First-principles data

indium antimonide (InSb) in Fm-3m, on the lattice of InAs | DFT (LDA) | bulk modulus B0 143 GPa [lab value: unstrained InSb (F-43m): bulk modulus 48.1 GPa (single crystal, 0 K, ultrasonic pulses)]
Ga3As2Sb in P3m1 | SevenNet-0 (machine-learned potential) | bulk modulus B0 47 GPa
BiIMgZn in P3m1 | SevenNet-0 (machine-learned potential) (remark: doubtful: it relaxed to a cell whose proportions differ from the given one's by over 8%) | bulk modulus B0 28 GPa
Ru in Fm-3m | DFT-r2SCAN | bulk modulus B0 335 GPa [lab value: Ru (hcp, P63/mmc): bulk modulus 319.1 GPa (powder, 300 K, XRD compression curve to 151 GPa)]
In2GaN2As in Imm2 | PET-OMAD-S (machine-learned potential) | bulk modulus B0 101 GPa
SnGeS2Se2 in P3m1 | rVV10 | bulk modulus B0 36 GPa
ReSSe in P-3m1 | optB88-vdW | bulk modulus B0 44 GPa
AsNbO6Pb in P312 | DFT-PBE | bulk modulus B0 99 GPa
F4MnNi in Cmmm | PET-OMat-S (machine-learned potential) (remark: not the ground state) | bulk modulus B0 94 GPa
ordered In0.75Ga0.25N in Pm-3m | DFT-PBE | bulk modulus B0 165 GPa
SnGe in P63mc | DFT (LDA) | bulk modulus B0 56 GPa
CHfNV in R3m | PET-MAD-S 1.6 (machine-learned potential) | bulk modulus B0 253 GPa
HfNF in F-43m | DFT-r2SCAN | bulk modulus B0 236 GPa
nickel(II) oxide (NiO) in Fm-3m | DFT-PBE (remark: doubtful) | bulk modulus B0 208 GPa [lab value: bulk modulus 199 GPa (bunsenite, 298 K, isothermal)]
Bi2Pb3 in P-3m1 | PET-OMat-S (machine-learned potential) (remark: doubtful: it relaxed to a cell whose proportions differ from the given one's by over 8%) | bulk modulus B0 35 GPa
AsHgNaS3 in Cc | PET-MAD-S 1.6 (machine-learned potential) | bulk modulus B0 25 GPa
Ge5HfN8 in R-3m | SevenNet-l3i5+D3(BJ) (machine-learned potential) | bulk modulus B0 206 GPa
ordered Sn0.5Si0.5C in P63mc | DFT-PBE | bulk modulus B0 158 GPa
Al4AsN3 in P-43m | DFT-PBE | bulk modulus B0 140 GPa
N2NbTi in Pmm2 | DFT-PBEsol | bulk modulus B0 301 GPa
CoCuO4Ti in Imma | PET-OMAD-S (machine-learned potential) | bulk modulus B0 188 GPa
Zn2SSe in P3m1 | Stillinger-Weber (force field) | bulk modulus B0 84 GPa
BiCu2InSb2 in R3m | PET-OMat-S (machine-learned potential) | bulk modulus B0 54 GPa
Heusler AlFe2V | DFT-PBE | bulk modulus B0 219 GPa